DFT results

* CsNiCl3 [P63/mmc], Cu substituting for Ni, 25% Cu: HSE (remark: doubtful) calculated largest spacing between adjacent energy levels near the Fermi level 2.502 eV [experiment: undoped CsNiCl3 (P63/mmc): optical gap = 3.51 eV (powder, diffuse reflectance)]
* beta-Si3N4 [P63/m], Al substituting for Si, 16.7% Al: HSE06+D3(BJ) calculated largest spacing between adjacent energy levels near the Fermi level 4.677 eV, calculated occupied-unoccupied gap 0.000 eV, largest single-site spin moment (m_max) 0.239 μB [experiment: undoped Si3N4 (amorphous): band gap = 5.0 eV (approximate value)]
* germanium(II) selenide, 2D sheet: GGA-PBE calculated largest spacing between adjacent energy levels near the Fermi level 0.924 eV, calculated occupied-unoccupied gap 0.924 eV
* MgTe [Cmc21], under +1.5% of biaxial strain in the (10-10) plane: MS2 calculated largest spacing between adjacent energy levels near the Fermi level 2.914 eV, calculated occupied-unoccupied gap 2.914 eV [experiment: unstrained MgTe (zincblende, F-43m): band gap = 3.4 eV (direct, low temperature)]
* HfTiO4 [P2/c], Bi substituting for Ti, 25% Bi: GGA-PBE calculated largest spacing between adjacent energy levels near the Fermi level 1.210 eV, calculated occupied-unoccupied gap 0.181 eV [experiment: HfTiO4 (orthorhombic, Pbcn): optical gap = 3.42 eV (nanostructure, nanocrystalline sputtered film, allowed indirect transition, optical transmission)]
* ordered Ge1.5Si1.5N4 [P-6], indium replacing germanium, 1 in 6: PBE+D3(BJ) (remark: doubtful: the moment doesn't fit the electron count, so bands are partly filled on this k-mesh) calculated largest spacing between adjacent energy levels near the Fermi level 2.465 eV, calculated occupied-unoccupied gap 0.000 eV
* WMoS3Se [P3m1]: HSE06@PBE calculated largest spacing between adjacent energy levels near the Fermi level 1.265 eV, calculated occupied-unoccupied gap 1.265 eV
* ordered In0.5Al1.5O3 [R3], neutral oxygen vacancy defect (4-fold site), 40-atom cell: PBE0@PBE calculated largest spacing between adjacent energy levels near the Fermi level 4.450 eV, calculated occupied-unoccupied gap 4.450 eV
* TeSe5 [C2]: PBE+D3(BJ) calculated largest spacing between adjacent energy levels near the Fermi level 0.358 eV, calculated occupied-unoccupied gap 0.358 eV
* SnSi5C6 [P3m1]: HSE calculated largest spacing between adjacent energy levels near the Fermi level 1.562 eV, calculated occupied-unoccupied gap 1.562 eV
* ScPO4 [I-4], Pb substituting for Sc, 1 in 4: GGA-PBE calculated largest spacing between adjacent energy levels near the Fermi level 4.071 eV, calculated occupied-unoccupied gap 0.361 eV [experiment: undoped ScPO4 (I41/amd): band gap = 7.2 eV]
* K2MnTe2 [C2/c], silver replacing manganese, 1 in 6: GGA-PBE calculated largest spacing between adjacent energy levels near the Fermi level 0.764 eV, calculated occupied-unoccupied gap 0.000 eV